Computed values

compound, symmetry, case, functional, atomic volume [Å³ per atom], experiment
rutile TiO2, P42/mnm, +1.5% biaxial strain in the (001) plane, DFT (PBEsol), 11, unstrained TiO2 (P42/mnm): volume = 10.39 Å³/atom (diffraction)